Simulation summary

When Ba2 Ni1 O4 (Fd-3m) is calculated with DFT (r2SCAN), the maximum atom-resolved spin moment is 2.014 Bohr magnetons. We ran DFT-PBEsol on CoSnF6 (I4/m) (spins ferromagnetic) and found that its maximum atom-resolved spin moment is 2.610 Bohr magnetons. When Fe1 H2 O2 (C2/m) is calculated with rev-vdW-DF2 (remark: not the ground state), the maximum atom-resolved spin moment is 3.541 Bohr magnetons. As measured, Fe1 H2 O2 (P-3m1) has an ordered moment of 3.5 μB (for Fe, 10 K, neutron powder diffraction). We ran SCAN on K1 Mn1 Sb1 (P4/nmm) and found that its maximum atom-resolved spin moment is 4.194 Bohr magnetons. In experiments on it, the ordered moment is 4.1 μB (powder, for Mn, 11 K, neutron diffraction). We ran DFT-PBE on LaVRhSn4 (Pnma) and found that its maximum atom-resolved spin moment is 2.090 Bohr magnetons. When Ba1 Cr1 O6 P1 (P312) is calculated with PBE0, the maximum atom-resolved spin moment is 0.997 Bohr magnetons. When CdSrCrSnO6 (F-43m) is calculated with r²SCAN+SOC, the maximum atom-resolved spin moment is 2.071 Bohr magnetons and the maximum absolute m_orb over all atomic sites is 0.042 Bohr magnetons. We ran HISS on Cu2Cr3TaS8 (R-3m) (spins 120° order) and found that its maximum atom-resolved spin moment is 2.748 Bohr magnetons and its E − E(FM start) is 32.15 meV per Cr atom. When ScNiO3 (Pnma) is calculated with hybrid DFT (HSE06), the maximum atom-resolved spin moment is 1.009 Bohr magnetons. We ran DFT (LDA) on O6 Ru1 Sr1 Te1 (P312) (-0.75% equibiaxial strain in (0001)) and found that its maximum atom-resolved spin moment is 1.398 Bohr magnetons. We ran hybrid DFT (HSE06) on Hf3 Rh4 V1 (I4/mmm) (constrained to the Nb3VRh4 lattice) (remark: doubtful) and found that its maximum atom-resolved spin moment is 2.422 Bohr magnetons. We ran DFT-PBEsol on CeNiSi (P63/mmc) (on the lattice of CeNiGe) and found that its maximum atom-resolved spin moment is 0.000 Bohr magnetons. When As2 Cu1 U1 (P4/nmm) ((001) biaxial strain, ε∥ = +1.5%, ε⊥ = 0) is calculated with DFT (r2SCAN) (remark: doubtful: differences from other cells or methods may come from unequal k-meshes, smearings or other settings), the maximum atom-resolved spin moment is 2.275 Bohr magnetons. We ran DFT (r2SCAN) on Co1 Ir9 Ru2 (P4/mmm) (+0.5% equibiaxial strain in (100)) (remark: doubtful) and found that its maximum atom-resolved spin moment is 1.933 Bohr magnetons. We ran MS1 on Y3VO6 (R3) and found that its maximum atom-resolved spin moment is 1.851 Bohr magnetons. When Sr2IrBiO6 (P-1) is calculated with hybrid DFT (HSE06) (remark: not the ground state), the maximum atom-resolved spin moment is 1.039 Bohr magnetons.